{"compound": "Li2Ga2S3Se", "space_group": "C2", "method": "rMS-RPBEl", "volume per atom [Å^3/atom]": 21.7}
{"compound": "TiCu2Si", "space_group": "No. 216", "method": "PBEsol", "volume per atom [Å^3/atom]": 12.8}
{"compound": "Ti3W3Al2C4", "space_group": "No. 156", "method": "HSE06", "remark": "doubtful: it includes the strain energy of another functional's geometry", "enthalpy of formation [eV/atom]": -0.58}
{"compound": "Mg2YAs2", "space_group": "No. 164", "method": "r2SCAN+SOC", "density of electronic states g(E) within roughly 0.2 eV on either side of the Fermi level [states/eV per atom]": 0.317}
{"compound": "Nb3Mo3Al2", "space_group": "No. 25", "method": "r2SCAN", "volume per atom [Å^3/atom]": 16.2}
{"compound": "NiAgBi2", "space_group": "No. 164", "method": "HSEsol", "density of electronic states g(E) within roughly 0.4 eV on either side of the Fermi level [states/eV per atom]": 0.309}
{"compound": "KAlSbH", "space_group": "No. 160", "method": "r2SCAN+SOC", "remark": "doubtful: it includes the strain energy of another functional's geometry", "enthalpy of formation [eV/atom]": -0.45}
{"compound": "ordered AlCuSTe0.5Se0.5", "space_group": "No. 8", "system": "on the lattice of Sc2Cu2S2TeSe", "method": "PBEsol", "softest optical mode frequency at q = 0 (negative if unstable) [cm-1]": 33.76}
{"compound": "In2ZrTi", "space_group": "P4mm", "method": "r2SCAN", "crystal density [g/cm3]": 7.064, "⟨dNN⟩ [Å]": 3.030, "length of lattice vector a [Å]": 3.090, "c [Å]": 9.078, "average of the 12 shortest interatomic distances from the In site [Å]": 3.189}
{"compound": "AgCuCdSiTe4", "space_group": "No. 82", "system": "+1% biaxial strain in the (110) plane", "method": "SevenNet-l3i5 (machine-learned potential)", "volume per atom [Å^3/atom]": 30.8}
{"compound": "ordered Cs0.5Rb0.5K2TeH", "space_group": "No. 139", "system": "-4.5% uniaxial strain along [110], other dimensions held", "method": "M08-SO", "computed band gap [eV]": 4.65}
{"compound": "Hf2CuGa", "space_group": "No. 38", "method": "N12", "volume per atom [Å^3/atom]": 17.4}
{"compound": "CaTiN2", "space_group": "No. 122", "system": "on the lattice of CaSnN2", "method": "PBEsol+DMFT", "max. long-lived d moment (PM state) [μ_B]": 0.026, "largest instantaneous d-shell magnetic moment [μ_B]": 1.373}
{"compound": "BaSr2Tl3S3Cl3", "space_group": "No. 8", "system": "-2% biaxial strain in the (001) plane", "method": "r2SCAN", "softest optical mode frequency at q = 0 (negative if unstable) [cm-1]": 43.95, "average high-frequency dielectric constant": 4.193, "isotropically averaged refractive index n(λ → ∞)": 2.048}
{"compound": "BeMgZn2S4", "space_group": "No. 111", "method": "r2SCAN", "volume per atom [Å^3/atom]": 18.9}
{"compound": "BaAu2Sn2", "space_group": "No. 11", "method": "BEEF-vdW", "volume per atom [Å^3/atom]": 28.0, "experiment": "BaAu2Sn2 (P4/nmm): volume 25.76 Å³/atom (273 K, diffraction)"}
{"compound": "RbFeSe2", "space_group": "No. 15", "method": "LDA", "largest single-site spin moment (m_max) [μ_B]": 2.990, "experiment": "ordered moment 2.66 μB (for Fe, by neutron diffraction)"}
{"compound": "Cr3MnAl2", "space_group": "P4mm", "system": "on the lattice of Cr3MnGa2", "method": "r2SCAN", "softest optical mode frequency at q = 0 (negative if unstable) [cm-1]": 168.5}
{"compound": "LaAgZnGa2", "space_group": "I-4m2", "method": "MACE-MPA-0 (machine-learned potential)", "G_VRH [GPa]": 32.19, "Hill-averaged Young's modulus [GPa]": 83.75, "stiffness matrix element C11 [GPa]": 119.2, "stiffness matrix element C12 [GPa]": 34.25, "stiffness matrix element C13 [GPa]": 58.45, "stiffness matrix element C33 [GPa]": 90.05}
{"compound": "BaAu2PbTe4", "space_group": "No. 23", "system": "on the lattice of BaAu2GeTe4", "method": "HSE06", "softest optical mode frequency at q = 0 (negative if unstable) [cm-1]": 16.08}
{"compound": "CoNi5", "space_group": "No. 123", "method": "HSE03", "density of electronic states g(E) within roughly 0.2 eV on either side of the Fermi level [states/eV per atom]": 0.425, "DOS spin polarization near EF [%]": -54.86, "largest single-site spin moment (m_max) [μ_B]": 2.207}
{"compound": "Ga2Se3", "space_group": "No. 109", "system": "+2.4% biaxial strain in the (001) plane, other dimensions held", "method": "r2SCAN", "softest optical mode frequency at q = 0 (negative if unstable) [cm-1]": 45.90, "average high-frequency dielectric constant": 5.330, "isotropically averaged refractive index n(λ → ∞)": 2.309, "optical anisotropy Δn (ne − no)": -0.088, "experiment": "unstrained Ga2Se3 (F-43m): refractive index 2.7 (Wemple-DiDomenico fit to the index from reflectance below the gap); unstrained Ga2Se3 (phase not stated): electronic permittivity 8.9"}
{"compound": "IrRhAgGa", "space_group": "F-43m", "system": "on the lattice of IrRhZnGa", "method": "r2SCAN", "softest optical mode frequency at q = 0 (negative if unstable) [cm-1]": 164.0}
{"compound": "MgHfO3", "space_group": "No. 148", "system": "on the lattice of CdHfO3", "method": "PBEsol", "static relative permittivity": 25.3}
{"compound": "BaLaBS4", "space_group": "No. 12", "method": "r2SCAN", "remark": "doubtful", "orientationally averaged effective hole mass (harmonic average) [m0]": 1.041}
{"compound": "In2Al4P3As3", "space_group": "P3m1", "method": "PBEsol", "orientationally averaged effective hole mass (harmonic average) [m0]": 0.223}
{"compound": "TaIrRhAl", "space_group": "No. 160", "method": "PBEsol", "volume per atom [Å^3/atom]": 14.9}
{"compound": "ordered CdS0.5Se0.5", "space_group": "No. 160", "method": "r2SCAN", "computed minimum direct band gap [eV]": 1.128}
{"compound": "LaOsSi3", "space_group": "No. 107", "system": "-2% biaxial strain in the (001) plane", "method": "PBEsol", "softest optical mode frequency at q = 0 (negative if unstable) [cm-1]": 126.3}
{"compound": "GaAl5", "space_group": "P-3m1", "method": "HSE12", "density of electronic states g(E) within roughly 0.2 eV on either side of the Fermi level [states/eV per atom]": 0.313}
{"compound": "InGaPSb", "space_group": "Pm", "method": "HSE06", "length of lattice vector a [Å]": 6.019, "b [Å]": 4.240, "c [Å]": 8.505, "crystal density [g/cm3]": 5.160, "⟨dNN⟩ [Å]": 2.518, "conventional-cell β [degrees]": 90.05}
{"compound": "AsSeBr", "space_group": "P3m1", "method": "r2SCAN+D3(BJ)", "volume per atom [Å^3/atom]": 25.7}